SCAN0 run on RuRb₄O₄ in C2/m, no. 12 finished: magnetization M = 0.2 μB per atom
HSE06 hybrid DFT run on ZnNi₄Sb in C2/m, no. 12 finished: calculated electronic band gap = 0.0 eV
r2SCAN meta-GGA run on Sn₃Pb₃S₂Se₄ in P3̄m1, no. 164, +1.5% [11̄00] uniaxial strain finished: mean lateral strain ε_lat = -0.455 %
r²SCAN+rVV10 run on alpha-GeSe in Pnma, +1% uniaxial strain along [010] finished: cell parameter a = 11.01 Å, lattice parameter b = 3.841 Å, cell parameter along the c axis = 4.495 Å, density = 5.296 g cm⁻³, mean nearest-neighbour (NN) spacing = 2.551 Å, shortest center-to-vertex distance in the Se coordination polyhedron = 2.551 Å; vs experiment: GeSe (orthorhombic layered alpha phase, Pnma): a = 10.84 Å (powder, Pnma setting, X-ray diffraction reference card, on the paper's own axes); unstrained GeSe (Pnma): density = 5.6 g/cm³
r²SCAN+D3(BJ) run on SnGeAs2Se2 in Pnna finished: highest Γ-point phonon frequency of the simulation cell = 303.9 cm-1, energy of mixing ΔE_mix (reference states: GeAsSe and SnAsSe, both in space group Pnna) = 6.301 meV atom⁻¹
DFT (PBEsol) run on NiFe₂Hf₃ in P4/mmm, no. 123, +3% [100] uniaxial strain (remark: doubtful) finished: E_strain = 9.070 meV atom⁻¹
DFT (PBEsol) run on BiAgSTe in R3m, no. 160 finished: V/N = 25 Å³ per atom
HSE12s run on IrCa₂H₅ in I4mm, no. 107 finished: V/N = 12 Å³ per atom
DFT (PBEsol) run on La3YNi4 in Cm finished: ΔEf = -0.3 eV per atom
r2SCAN meta-GGA run on Ba2Mg2As2O in I4/mmm finished: me* = 0.22 mₑ
DFT (PBEsol) run on Ag₂MgGeS₄ in I4̄2m, no. 121 finished: calculated smallest direct gap = 0.758 eV
r2SCAN meta-GGA run on Zr₃Ge in Pm3̄m, no. 221 finished: density = 7.062 g cm⁻³, mean nearest-neighbour (NN) spacing = 3.065 Å, cell parameter a = 4.334 Å, average distance from the Zr site to its 12 nearest neighbors = 3.065 Å
DFT (PBEsol) run on SnCaAs₂O₈ in C2/m, no. 12 finished: bulk modulus K = 59 GPa
BLYP run on Cs₃PS₃ in R3m, no. 160, +0.75% [11̄00] uniaxial strain (remark: doubtful: it relaxed to a cell whose proportions differ from the given one's by over 8%) finished: E_strain = 0.006 meV atom⁻¹, uniaxial stress σ (positive in tension) = 0.034 GPa
rVV10 run on ordered Si₀.₇₅Ge₀.₂₅S₂ in I4̄2m, no. 121 finished: bulk modulus K = 36 GPa
r2SCAN meta-GGA run on Au₄K₄SeS₃ in Pm, no. 6 finished: V/N = 32 Å³ per atom